First-principles data

O$_{4}$Sn$_{3}$ (No. 14), uniaxial ε_[001] = +2%, ε$_{⊥}$ = 0 | HSE06 hybrid DFT | theoretical E$_{g}$ 2.5 eV [measured: O4Sn3 (P21/c): band gap = 2.46 eV (powder, nanostructure, UV-vis diffuse reflectance)]
At$_{2}$KNaSe$_{6}$ (No. 146) | r2SCAN meta-GGA (remark: without LO-TO splitting) | highest Γ-point phonon frequency 264 1/cm